{"formula": "SrGeS2", "sg": "R-3m", "xc": "PET-OMat-S (machine-learned potential)", "enthalpy of formation [eV/atom]": -1.11}
{"formula": "YSm3O4Br4", "sg": "I4mm", "xc": "SevenNet-0 (machine-learned potential)", "remark": "doubtful: it relaxed to a cell whose proportions differ from the given one's by over 8%", "enthalpy of formation [eV/atom]": -2.99}
{"formula": "Ga5N4", "sg": "R-3m", "xc": "RPA@r²SCAN", "enthalpy of formation [eV/atom]": -0.05}
{"formula": "PbSrSe2", "sg": "R-3m", "xc": "DFT (r2SCAN)", "enthalpy of formation [eV/atom]": -1.51}
{"formula": "CdSb2", "sg": "P43212", "xc": "DFT-LDA", "enthalpy of formation [eV/atom]": 0.05}
{"formula": "AgIrTi4", "sg": "P4/mmm", "xc": "optB88-vdW", "enthalpy of formation [eV/atom]": -0.40}
{"formula": "In2PdHf", "sg": "P4/mmm", "xc": "hybrid DFT (HSE06)", "remark": "doubtful: it includes the strain energy of another functional's geometry", "enthalpy of formation [eV/atom]": -0.50}
{"formula": "Pd2PtTe3Se3", "sg": "R3", "xc": "WC", "enthalpy of formation [eV/atom]": -0.37}
{"formula": "AlTiIn2Sb2P2", "sg": "P1", "xc": "DFT (r2SCAN)", "enthalpy of formation [eV/atom]": -0.31}
{"formula": "Zr3S4Se2", "sg": "Cm", "xc": "DFT (r2SCAN)", "remark": "doubtful: it includes the strain energy of another functional's geometry", "enthalpy of formation [eV/atom]": -1.74}
{"formula": "SnGe8Si3", "sg": "Pmm2", "xc": "DFT-LDA", "enthalpy of formation [eV/atom]": 0.04}
{"formula": "FeV3Ta2", "sg": "R-3m", "xc": "PET-OMat-S (machine-learned potential)", "enthalpy of formation [eV/atom]": -0.21}
{"formula": "YScN2", "sg": "Pmmn", "xc": "DFT (r2SCAN)", "enthalpy of formation [eV/atom]": -2.07}
{"formula": "PdTi2Zr", "sg": "P4/mmm", "xc": "RPA@r²SCAN", "enthalpy of formation [eV/atom]": -0.29}
{"formula": "Al2Y", "sg": "P6/mmm", "xc": "RPA@r²SCAN", "remark": "doubtful: it includes the strain energy of another functional's geometry", "enthalpy of formation [eV/atom]": -0.54, "observed": "Al2Y (Fd-3m): formation enthalpy = -0.554 eV per atom (give or take 0.026, at 298 K, by high-temperature Calvet calorimetry)"}
{"formula": "AlIn4N2Sb3", "sg": "R3m", "xc": "MS1", "enthalpy of formation [eV/atom]": 0.19}